Calculated properties

- hexagonal C40 TiSi2: r2SCAN+rVV10 formation energy -0.54 eV/atom [experiment: TiSi2 (Fddd): formation enthalpy -170.9 kJ/mol, or -0.5904 eV/atom (powder, high-temperature calorimetry)]
- Y2PtTe (space group #166): r²SCAN formation energy -1.45 eV/atom
- KSnH (space group #11): r²SCAN formation energy -0.27 eV/atom
- Ti4IrAg (space group #123): MACE-MPA-0 (machine-learned potential) formation energy -0.37 eV/atom
- chalcopyrite CuAlSe2 (space group #122): LDA formation energy -0.57 eV/atom
- Rb2TaF4 (space group #69): GGA-PBEsol formation energy -2.08 eV/atom
- InSb2Te (space group P-1): GGA-PBEsol formation energy -0.09 eV/atom
- LaScGe2O7 (space group C2): optB88-vdW (remark: doubtful: it includes the strain energy of another functional's geometry) formation energy -2.69 eV/atom
- Mg3AlN3 (space group P4/mmm): r²SCAN formation energy -0.68 eV/atom
- NbOI3 (space group C2/m): r2SCAN+D3(BJ)-ATM (remark: doubtful: it includes the strain energy of another functional's geometry) formation energy -1.41 eV/atom
- α-YAl3: GGA-PBEsol formation energy -0.46 eV/atom [experiment: formation enthalpy -186 kJ/mol (give or take 0.019, at 298 K, by high-temperature Calvet calorimetry)]
- Pt3Pd3Ge2Si (space group #38): OFR2 formation energy -0.52 eV/atom
- Ti2Zr4B3C (space group #5): LDA (remark: doubtful: it includes the strain energy of another functional's geometry) formation energy -0.42 eV/atom
- KICl2 (space group #166): GGA-PBEsol formation energy -1.16 eV/atom
- Rb2ZnGeS4 (space group #121): HSE06 formation energy -0.97 eV/atom
- BaMgW2O8 (space group #119): LDA (remark: doubtful: it includes the strain energy of another functional's geometry) formation energy -2.62 eV/atom